Calculated properties

Task: estimate the DFT-PBEsol result for MgLaNi2P2 in P-3m1 (-1% biaxial strain in the (11-20) plane) (remark: without LO-TO splitting).
Answer: ω_max(Γ) 341 cm^-1

Q: What does r²SCAN+D3(BJ) give for orthorhombic CuTe (biaxial ε∥ = +4.5%, (001) plane)?
A: The electronic DOS in a window of about ±0.2 eV centered on the Fermi energy is 0.442 states/eV per atom, the mean Fermi velocity ⟨vF⟩ is 5.917 10⁵ m/s and the half-trace of the in-plane stress tensor (compression negative) is 2.791 GPa.

Q: What does DFT-PBEsol give for SrLaGa4 in I-4m2?
A: The lowest optical phonon frequency at Γ (imaginary shown as negative) is 59.54 cm^-1.

Task: estimate the DFT (r2SCAN) result for HfAlC2 in P4/mmm.
Answer: phonon resistivity ρph perpendicular to c at T = 300 K 33.88 μΩ·cm, phonon-limited resistivity along the c axis at 300 K 17.02 μΩ·cm, electron-phonon coupling constant λ 0.851 and electron MFP at 300 K 3.700 nm

Task: estimate the optB88-vdW result for K2ScF5 in P4/mmm.
Answer: volume per atom 18.6 Å3/atom

Q: What does hybrid DFT (HSE06) give for wurtzite GaN in P63mc (+2.4% uniaxial strain along [1-100], other dimensions held)?
A: The calculated Eg is 2.97 eV.
Experimentally, unstrained GaN (wurtzite, P63mc) has a band gap of 3.4 eV (optical).

Q: What does DFT-PBEsol give for ordered Sn0.25Ge0.75 in R-3m?
A: The calculated Eg is 0.00 eV.

Task: estimate the optB86b-vdW result for HfAgGa2 in P4/mmm.
Answer: volume per atom 17.1 Å3/atom

Q: What does optB88-vdW give for WSi2C3 in P3m1?
A: The electronic DOS in a window of about ±0.2 eV centered on the Fermi energy is 0.276 states/eV per atom.

Q: What does DFT-PBEsol give for AlAsO4 in Cmcm?
A: The calculated Eg is 2.72 eV.

Task: estimate the r²SCAN+rVV10 result for TiCuSiP in P4/nmm.
Answer: volume per atom 13.5 Å3/atom

Task: estimate the DFT-PBEsol result for TaPtSi in P63mc.
Answer: calculated Eg 0.00 eV